DFT results

In the lab, unstrained CdTe (F-43m) shows a highest zone-centre phonon of 141 cm⁻¹ (Raman scattering). When cinnabar-phase cadmium telluride (+1% strain along the [11̄00] axis, no transverse cell relaxation) is calculated with DFT-HSE06 (remark: without LO-TO splitting), the ω_max(Γ) is 158 1/cm.
When KAlO2 (Pna21) (on the lattice of AgAlO2) is calculated with DFT-r2SCAN (remark: without LO-TO splitting), the ω_max(Γ) is 1093 1/cm.
We ran DFT-r2SCAN on CaCuP (P63/mmc) (remark: without LO-TO splitting) and found that its ω_max(Γ) is 300 1/cm.
When LiTiRhPb (F-43m) (at 2.5 GPa) is calculated with DFT-PBEsol (remark: without LO-TO splitting), the ω_max(Γ) is 397 1/cm.
We ran PET-OMat-S (machine-learned potential) on PbSn5Se6 (C2/m) (+1.2% shear strain between [001] and [010]) (remark: without LO-TO splitting) and found that its ω_max(Γ) is 134 1/cm.
When HfRuRhGa (F-43m) is calculated with DFT (LDA) (remark: without LO-TO splitting), the ω_max(Γ) is 218 1/cm.
We ran DFT-PBEsol on Li2LuO6Br (R-3) (at 8 GPa) (remark: doubtful: two programs disagree under PBEsol; without LO-TO splitting) and found that its ω_max(Γ) is 723 1/cm.
We ran HSE06+D3(BJ) on Zr₃S₂Se₄ (P3̄m1) (remark: without LO-TO splitting) and found that its ω_max(Γ) is 348 1/cm.
When ordered NiGa₀.₅Al₀.₅ (Fm3̄m) is calculated with SOGGA (remark: without LO-TO splitting), the ω_max(Γ) is 321 1/cm.
When SrGa4O7 (C2/c) is calculated with DFT-r2SCAN (remark: without LO-TO splitting), the ω_max(Γ) is 829 1/cm.
When Cd₃Hg₂Se₃Te₂ (Cm) is calculated with DFT-r2SCAN (remark: without LO-TO splitting), the ω_max(Γ) is 184 1/cm.
We ran DFT-PBEsol on Rb₂BaSrSb₂ (P4̄m2) (remark: without LO-TO splitting) and found that its ω_max(Γ) is 109 1/cm.
When Au₂Ag₃ (R3̄m) is calculated with DFT-PBEsol (remark: without LO-TO splitting), the ω_max(Γ) is 167 1/cm.
We ran optB88-vdW on SrCuAs (P6₃/mmc) (remark: without LO-TO splitting) and found that its ω_max(Γ) is 204 1/cm.
We ran DFT (LDA) on ScSeF (P6₃/mmc) (remark: without LO-TO splitting) and found that its ω_max(Γ) is 386 1/cm.
We ran DFT-PBEsol on NaCd2ScSe3S (Cm) (remark: without LO-TO splitting) and found that its ω_max(Γ) is 344 1/cm.